{"compound": "monoclinic Sn₆S₅", "space_group": "#12", "method": "revTPSS", "volume [Å³/atom]": 24}
{"compound": "Ti5WRe4", "space_group": "P4/mmm", "system": "at 4 GPa", "method": "DFT (PBEsol)", "volume [Å³/atom]": 15}
{"compound": "orthorhombic HfCoNiSi₂", "space_group": "#66", "system": "+1.2% (001) biaxial strain", "method": "DFT (PBEsol)", "volume [Å³/atom]": 13}
{"compound": "cubic MnAl (manganese aluminum)", "space_group": "#221", "system": "ε_[111] = +0.75%, uniaxial", "method": "r2SCAN meta-GGA", "remark": "doubtful", "volume [Å³/atom]": 14}
{"compound": "tetragonal barium metatitanate", "space_group": "#99", "method": "r2SCAN meta-GGA", "volume [Å³/atom]": 13, "measured": "volume 12.86 Å³/atom (diffraction)"}
{"compound": "monoclinic Ni₄Co₂AuIn₃", "space_group": "#6", "system": "+1.5% (001) biaxial strain", "method": "HSE06 hybrid DFT", "remark": "doubtful", "volume [Å³/atom]": 16}
{"compound": "rhombohedral MgV₂ZrO₆", "space_group": "#146", "system": "magnetic ordering: ferromagnetic", "method": "DFT (PBEsol)", "volume [Å³/atom]": 11}
{"compound": "orthorhombic ZrGeSiN₄", "space_group": "#74", "system": "+0.5% (001) biaxial strain", "method": "r2SCAN meta-GGA", "volume [Å³/atom]": 11}
{"compound": "epsilon-Ti2N", "space_group": "P42/mnm", "method": "DFT (PBEsol)", "volume [Å³/atom]": 12, "measured": "volume 12.37 Å³/atom (diffraction)"}
{"compound": "orthorhombic TiHf₂NbO₈", "space_group": "#21", "method": "MACE-MPA-0 (machine-learned potential)", "volume [Å³/atom]": 13}
{"compound": "MnP-type iridium monosilicide", "space_group": "#62", "system": "+1.5% (001) biaxial strain", "method": "PET-OMat-S (machine-learned potential)", "volume [Å³/atom]": 15, "measured": "unstrained IrSi (Pnma): volume 13.99 Å³/atom (diffraction)"}
{"compound": "Cu2HgSnTe4", "space_group": "C2", "method": "SevenNet-l3i5 (machine-learned potential)", "volume [Å³/atom]": 31}
{"compound": "tetragonal PtFe₆Ni₇", "space_group": "#123", "system": "at a pressure of 4.5 GPa", "method": "PET-OMat-S (machine-learned potential)", "volume [Å³/atom]": 11}
{"compound": "monoclinic Mn₆S₄SeTe", "space_group": "#8", "method": "DFT (PBEsol)", "remark": "not the ground state", "volume [Å³/atom]": 22}
{"compound": "tetragonal Ir₃Au", "space_group": "#139", "method": "PET-OMat-S (machine-learned potential)", "volume [Å³/atom]": 15}
{"compound": "monoclinic MnTiVSe₄", "space_group": "#8", "system": "parallel spins", "method": "DFT (PBEsol)", "volume [Å³/atom]": 18}
{"compound": "cubic NbSn", "space_group": "#221", "method": "r2SCAN meta-GGA", "volume [Å³/atom]": 20}
{"compound": "Y2Cu2Te", "space_group": "P-6m2", "method": "OFR2", "volume [Å³/atom]": 23}
{"compound": "orthorhombic Ti₆TaAl₅", "space_group": "#65", "method": "WC", "volume [Å³/atom]": 16}
{"compound": "Ca2PbBr6", "space_group": "P-31m", "method": "HSE06+D3", "volume [Å³/atom]": 35}
{"compound": "orthorhombic Ta₆CrOsRu₄", "space_group": "#71", "system": "at a pressure of 3 GPa", "method": "r2SCAN meta-GGA", "volume [Å³/atom]": 15}
{"compound": "cubic sodium tetraselenoantimonate", "system": "at a pressure of 1.5 GPa", "method": "DFT (PBEsol)", "volume [Å³/atom]": 24, "measured": "Na3SbSe4 (I-43m) at ambient pressure: volume 26.38 Å³/atom (diffraction)"}
{"compound": "hexagonal CuS (copper(II) sulphide)", "space_group": "#186", "method": "DFT (PBEsol)", "volume [Å³/atom]": 17, "measured": "CuS (P63/mmc): volume 16.96 Å³/atom (295 K, diffraction)"}
{"compound": "rhombohedral In₆AlP₅Sb₂", "space_group": "#160", "system": "+1.2% (0001) biaxial strain", "method": "r2SCAN meta-GGA", "volume [Å³/atom]": 28}